First-principles data

2H-aluminum nitride, Nb on the Al site, 1 in 24 / r2SCAN50 (remark: doubtful: differences from other cells or methods may come from unequal k-meshes, smearings or other settings) / largest local magnetic moment (spin contribution) 1.065 μ_B
monoclinic MnSe₂O₅ (space group C2/c, no. 15), (001) surface, 10.2 Å film / HISS / largest local magnetic moment (spin contribution) 4.474 μ_B
Fr2NaTlF6 (space group Fm-3m), neutral Fr vacancy, 40-atom cell / PBEsol (remark: doubtful: the cell's symmetry or starting geometry may have kept it from a lower structure) / largest local magnetic moment (spin contribution) 0.040 μ_B
fluorite neptunium dioxide / r²SCAN / largest local magnetic moment (spin contribution) 3.032 μ_B
La3MnFeSb3O14 (space group R-3m) / HSE06 / largest local magnetic moment (spin contribution) 4.583 μ_B
monoclinic Hf₃TiBr₁₀I₂ (space group Cm, no. 8) / HSE06+D3(BJ) / largest local magnetic moment (spin contribution) 1.542 μ_B
triclinic copper metavanadate (space group P1̄, no. 2), (110) surface, 12.8 Å film / PBEsol / largest local magnetic moment (spin contribution) 0.580 μ_B
trigonal NaAgMnTe₂ (space group P3m1, no. 156) / r²SCAN (remark: not the ground state) / largest local magnetic moment (spin contribution) 4.540 μ_B
potassium hexafluoroiridate(V), (112̄0)-cut slab, about 8 Å thick (on the ordered crystal's own axes) / HSE06 / largest local magnetic moment (spin contribution) 1.393 μ_B
HoPd2Si2 (space group I4/mmm) / PBEsol / largest local magnetic moment (spin contribution) 3.574 μ_B [expt.: ordered moment = 7.7 μB (for Ho)]
trigonal TlNiGaF₆ (space group P312, no. 149), (112̄0) surface, 10.4 Å film / HSE06 / largest local magnetic moment (spin contribution) 1.801 μ_B
montebrasite (LiHAlPO₅), neutral Al-site vacancy (site 2 of 2), 36-atom cell / LDA (remark: doubtful: differences from other cells or methods may come from unequal k-meshes, smearings or other settings) / largest local magnetic moment (spin contribution) 0.375 μ_B
rhombohedral Ba₂NCl (space group R3̄m, no. 166), O on the Cl site, 25% O / HSE06 (remark: doubtful: differences from other cells or methods may come from unequal k-meshes, smearings or other settings) / largest local magnetic moment (spin contribution) 0.574 μ_B
V2OF4 (space group C2/c) / LDA / largest local magnetic moment (spin contribution) 1.855 μ_B
monoclinic CaH₂PbO₂Br₂ (space group Cm, no. 8), N on the O site (3-fold site), 1 in 8 / r²SCAN (remark: doubtful: the result may have an error that comes from the set-up or the analysis) / largest local magnetic moment (spin contribution) 0.229 μ_B
Ni₂PtF₈, (001)-cut slab, about 8 Å thick (on the ordered crystal's own axes), with Cl for the outermost F / PBEsol / largest local magnetic moment (spin contribution) 1.657 μ_B
rhombohedral Ca₄IrO₆ (space group R3̄c, no. 167) / r2SCAN+D3(BJ)-ATM / largest local magnetic moment (spin contribution) 0.508 μ_B [expt.: ordered moment = 0.42 μB (for Ir, taking the moments' arrangement from a calculation, at 4 K, by neutron diffraction, on a powder)]
Rb2CdNiF6 (space group Fm-3m) / PBEsol+U+SOC (remark: not the ground state) / largest local magnetic moment (spin contribution) 1.855 μ_B / largest magnitude of the atomic orbital moment μL 0.196 μ_B
monoclinic VNbO₄ (space group P2/c, no. 13) / r²SCAN / largest local magnetic moment (spin contribution) 1.595 μ_B
β-bismuth tantalate, C on the O site (site 2 of 8), 6.25% C / r²SCAN (remark: doubtful: two programs disagree under PBEsol) / largest local magnetic moment (spin contribution) 1.134 μ_B
monoclinic Fe₂Pd₈Ag (space group C2/m, no. 12), (100) surface, 6.6 Å film / HSE12 (remark: doubtful: the result may have an error that comes from the set-up or the analysis) / largest local magnetic moment (spin contribution) 3.878 μ_B
HfVO4 (space group C2/m), (100) surface, 12.1 Å film / r²SCAN / largest local magnetic moment (spin contribution) 0.796 μ_B
cubic K₂NaFeF₆ (space group Fm3̄m, no. 225) / r²SCAN / largest local magnetic moment (spin contribution) 4.262 μ_B
MgCu2-type CePt₂ / r²SCAN (remark: doubtful: the cells may be in different spin or electronic states, so their differences needn't come from the stated change) / largest local magnetic moment (spin contribution) 0.760 μ_B